Simulation summary

When FeO₄Sb₂ (No. 135) is calculated with r²SCAN+U, the volume per atom is 16.0 Å^3/atom. Experimentally, it has a volume of 15.60 Å³/atom (diffraction).

When K₂MnO₄ (001) (No. 62) is calculated with r2SCAN meta-GGA, the adsorption energy of intact H₂ (r²SCAN) is -0.06 eV.

When Ba2In2O5 (Ima2) is calculated with derived from HSE06, and from the study of doping limits (r²SCAN, against HSE06's band edges), the energy difference between the n-type and p-type doping limits is 2.27 eV.

When A15 Nb₃Os is calculated with r2SCAN meta-GGA, the modulus of rigidity is 95 GPa and the Young's modulus E is 252 GPa.

When FeNbTe3 (P21/m) (start: HSE06) is calculated with DFT (HSE06), the HSE06 band gap before the G0W0 quasiparticle correction is 0.49 eV.

When CaF₆Ir (No. 148) is calculated with r2SCAN meta-GGA (remark: the magnetic order is undecided), the net magnetic moment μ is 0.12 μB per atom.

When Sn at infinite dilution in Hf₄N₄Sc (No. 87) is calculated with r2SCAN meta-GGA, the E_sol(Sn) is 3.77 eV, the enthalpy of solution of Sn at saturation is 4.33 eV and the V(cell with one Sn solute) − V(pristine cell) is 5.5 Å^3.

When interstitial Ag in Gd3Ga5O12 (Ia-3d) is calculated with r2SCAN meta-GGA (remark: may include the filling of a band, with the framework broken), the Ag binding energy (one added atom) is -6.15 eV.

We ran r2SCAN meta-GGA on CrNb₃₆Si₂₃ (111) (No. 25) and found that its surface energy is 2.38 J m-2.

When wurtz-stannite Cu₂MgSe₄Si is calculated with HSE06 hybrid DFT, the calculated minimum direct band gap is 2.10 eV and the calculated energy gap including spin-orbit interaction is 2.07 eV.

We ran r2SCAN meta-GGA on Bi₃PbPd₁₂ (No. 25) and found that its modulus of rigidity is 31 GPa and its Young's modulus E is 86 GPa.

We ran r2SCAN meta-GGA on Bi₇LuO₇₂V₂₄ (No. 5) and found that its volume per atom is 15.2 Å^3/atom.

When an interstitial Cu atom (Cuᵢ) in HoO₉Ta₃ (No. 11) is calculated with the study of a defect in HSE06 (with r²SCAN's lattice and size correction) (remark: 4f levels left out), the donor level below the CBM (HSE06) is 0.02 eV and the min(ET − EV, EC − ET) for the deepest defect level in HSE06 is 2.18 eV.

We ran r2SCAN meta-GGA on CoO₄Rh₂ (100) (No. 227) and found that its surface energy is 1.78 J m-2.

We ran r2SCAN meta-GGA on Ba2AlSi (Amm2) and found that its enthalpy of formation is -0.39 eV per atom.

When NaCo3O6 (C2/m) is calculated with r2SCAN meta-GGA, the site magnetic moment (max.) is 0.90 μB, the magnetization is 0.00 T and the energy of the lowest non-ferromagnetic order relative to the ferromagnetic state is -15 meV per magnetic atom.